Compound & Space group & System & Functional & Remark & Result & experiment \\
\hline
rhombohedral ordered Cd0.5Hg0.5S(11-20) slab & #160 & 4.1 Å film & r2SCAN & - & average nearest-neighbor distance 2.466 angstrom; vertical distance between the film's topmost and bottommost nuclei 2.487 angstrom; separation of the closest pair of atoms 2.458 angstrom & - \\
K2NaCuF6 elpasolite & - & mercury replacing copper (Hg_Cu), 1 in 4 & optB88-vdW & - & total spin magnetic moment of the cell 7 Bohr magnetons; largest atomic spin magnetic moment 1.045 Bohr magnetons & - \\
Cd5S2Se3 & Imm2 & - & HSE06 & - & calculated band gap E_g 1.6 eV & - \\
Sr4Ca4Si3Ge & I4mm & - & optPBE-vdW & - & bulk modulus 33 GPa & - \\
Fr2Se & Fm-3m & (110) surface, 14.9 Å film & PET-MAD-S 1.6 (machine-learned potential) & - & γ_surf 0.1 J/m2 & - \\
orthorhombic AlB4N5 & #44 & neutral aluminum on the boron site (Al_B) (site 2 of 2), 50-atom cell, from the pure elements & SevenNet-0+D3(BJ) (machine-learned potential) & doubtful: the cell isn't fully relaxed & ΔE_f 0.9 eV & - \\
NbW2S4Te2 & Cm & sheet, 1 layer & rVV10 & - & work function φ 5.4 eV & - \\
Zr2AuZn & P4/mmm & - & HSE06 & - & N(E) within ~0.2 eV of E_F 0.656 states/eV per atom; Fermi velocity averaged over the Fermi surface 4.700 10⁵ m/s & - \\
WO2Cl2 & Cc & sheet, 2 layers & rVV10 & - & calculated band gap E_g 2.1 eV & bulk WO2Cl2 (Cc): band gap 2.8 eV (UV-vis diffuse reflectance) \\
orthorhombic CoAg2Cu2 & #69 & - & r2SCAN & - & calculated band gap E_g 0.0 eV & - \\
cubic NbNiSn(110) slab & #216 & 12.6 Å film & optB86b-vdW & - & N(E) within ~0.2 eV of E_F 0.708 states/eV per atom & - \\
Ta3V2N5 & P-6m2 & C substituting for N (site 1 of 3), 1 in 20 & AM05+U & - & N(E) within ~0.4 eV of E_F 0.245 states/eV per atom & - \\
hexagonal Ti5Ge3 & #193 & cobalt replacing germanium (Co_Ge), 1 in 12 & r²SCAN+rVV10 & - & substitution energy E_sub 2.1 eV & - \\
monoclinic Pd8Te7Cl & #8 & close pair & r2SCAN & doubtful & binding energy E_b of the defect pair (negative for attraction) -0.115 eV & - \\
monoclinic CaMgAuAl(110) slab & #12 & 8.1 Å film & TASK & - & work function φ 3.7 eV & - \\
tetragonal BaPdSn3 & #107 & - & HSE06 & doubtful: it includes the strain energy of another functional's geometry & enthalpy of formation -0.7 eV atom⁻¹ & - \\
CoVO4 & C2/m & (100) surface, 5.5 Å film & HSE06 & - & calculated minimum vertical band gap 3.712 eV & - \\
monoclinic SrBeF4 (strontium fluoroberyllate) & #14 & magnesium replacing beryllium (Mg_Be), 1 in 8 & HSE06 & - & cell parameter a 5.519 angstrom; unit-cell edge length b 8.225 angstrom; lattice constant c 8.565 angstrom; average bond length at the dopant site (4 nearest neighbors) 1.862 angstrom; volumetric strain based on volume per atom 2.764 % & - \\
orthorhombic VRuCoNi & #47 & silver replacing ruthenium (Ag_Ru), 25% Ag & r2SCAN & doubtful & cell parameter a 3.639 angstrom; unit-cell edge length b 3.642 angstrom; lattice constant c 3.668 angstrom; average bond length at the dopant site (12 nearest neighbors) 2.627 angstrom; volumetric strain based on volume per atom 1.894 % & - \\
tetragonal LaCo2BP & #107 & neutral phosphorus vacancy (V_P), 25-atom cell, from the pure elements & r2SCAN & - & ΔE_f 3.8 eV & - \\
tetragonal Sc3Pd12Al & #123 & - & r2SCAN & - & N(E) within ~0.4 eV of E_F 0.641 states/eV per atom & - \\
AgZnGa & P3m1 & Al substituting for Ga, 1 in 9 & WC & doubtful: it includes the strain energy of another functional's geometry & substitution energy E_sub 0.0 eV & - \\
orthorhombic ordered Zr3Mo1.5W0.5 & #38 & - & r2SCAN & - & average distance from Mo to its 8 nearest neighbors 2.885 angstrom & - \\
monoclinic Hf3S4SeTe & #8 & bismuth replacing selenium (Bi_Se), 1 in 4 & rVV10 & - & N(E) within ~0.4 eV of E_F 0.226 states/eV per atom & - \\